Compound & Symmetry & System & measured & Functional & Remark & Result \\
\hline
RuWO$_{5}$ & Amm2, orthorhombic & - & - & DFT-PBEsol & - & lowest optical phonon at the zone centre (negative if imaginary) 69.58 cm⁻¹ \\
CdSnP$_{2}$ (11-20) & P3m1, trigonal & 4.1 Å thick layer & - & PET-OMat-S (machine-learned potential) & - & surface energy 0.36 J/m² \\
InGaAlP$_{3}$ & Cm, monoclinic & - & - & DFT-PBE & - & electron effective mass 0.12 electron masses \\
Al & Fm-3m & (311) surface, 10.9 Å film & Al (Fm-3m): mean surface energy = 1.08 J/m² (solid at melting point) & DFT (LDA) & doubtful: it includes the strain energy of another functional's geometry & surface energy 1.25 J/m² \\
Hf$_{2}$Au (110) & I4/mmm, tetragonal & 6.8 Å thick layer & - & WC & - & density of states within about 0.2 eV of the Fermi level 1.502 states/eV per atom \\
Bh-ordered CoPt & - & - & CoPt (P4/mmm): volume = 13.34 Å³/atom (diffraction) & DFT-PBEsol & - & volume 13.1 Å³ per atom \\
Ni$_{6}$GaSi & P4/mmm, tetragonal & - & - & RPBE & - & largest spin moment on one atom 0.184 μB \\
PdNi (10-10) & R-3m, rhombohedral & 6.2 Å thick layer & - & EAM (force field) & - & surface energy 1.68 J/m² \\
Bi$_{2}$Te$_{2}$Se & R3m, rhombohedral & neutral V$_{\mathrm{Bi}}$ (next to 3 Se and 3 Te), 35-atom supercell, referenced to the pure elements & - & DFT (LDA) & doubtful: it includes the strain energy of another functional's geometry & formation energy 2.57 eV \\
CaIn$_{2}$ (11-20) & P6$_{3}$/mmc, hexagonal & 7.3 Å thick layer & - & DFT-r2SCAN & doubtful: it includes the strain energy of another functional's geometry & surface energy 0.80 J/m² \\
AuBr & P4$_{2}$/ncm, tetragonal & free-standing 2D crystal, layer count 3 & - & MS2 & - & hole mass (harmonic mean over directions) 0.380 m_e \\
Ca$_{2}$N & R-3m, rhombohedral & - & - & DFT (LDA) & - & density of states within about 0.2 eV of the Fermi level 0.300 states/eV per atom; mean Fermi velocity 4.587 10⁵ m/s \\
MgCu$_{2}$ZrC$_{2}$ & P4/mmm, tetragonal & neutral V$_{\mathrm{Cu}}$, periodic cell with 24 atoms & - & DFT (LDA) & - & density of states within about 0.4 eV of the Fermi level 0.478 states/eV per atom \\
wurtzite ZnO & P63mc & neutral Zn vacancy, 36-atom cell, O-rich & - & MACE-MPA-0 (machine-learned potential) & - & formation energy 1.11 eV \\
Ga$_{3}$AlP$_{4}$ & Amm2, orthorhombic & - & - & PET-OMAD-S (machine-learned potential) & - & volume 20.2 Å³ per atom \\
In$_{4}$Se$_{3}$S & Cm, monoclinic & free-standing 2D crystal, 1-layer & - & HSE06@PBE & - & calculated band gap 2.38 eV \\
VSnH & P-6m2, hexagonal & - & - & revPBE & doubtful: it includes the strain energy of another functional's geometry & formation energy 0.11 eV per atom \\
SnO$_{2}$ (0001) & P3$_{2}$21, trigonal & 10.4 Å thick layer & SnO2 (P42/mnm): band gap = 3.7 eV (n-type) & DFT-PBE & - & calculated band gap 1.82 eV \\
Ga4PAs2Sb & Cm & - & - & r²SCAN+D3(BJ) & doubtful: it includes the strain energy of another functional's geometry & formation energy -0.35 eV per atom \\
MnFePtCo (110) & P4mm, tetragonal & 4.0 Å thick layer & - & DFT-PBEsol & - & work function 4.85 eV \\
MnS$_{2}$ (001) & Pa-3, cubic & 11.0 Å thick layer & - & MACE-MPA-0 (machine-learned potential) & - & surface energy 0.77 J/m² \\
GeSi$_{3}$ (11-20) & P3m1, trigonal & H-passivated thin film, t = 7.7 Å & - & DFT-PBE & - & electron affinity 3.09 eV \\
SnCuO$_{2}$ & P4mm, tetragonal & Cd$_{\mathrm{Cu}}$, site fraction 1/8 & - & DFT (LDA) & doubtful & density of states within about 0.4 eV of the Fermi level 0.373 states/eV per atom \\
Pb$_{2}$SSe (11-20) & R-3m, rhombohedral & 8.6 Å thick layer & - & DFT-PBEsol & - & electron affinity 3.55 eV \\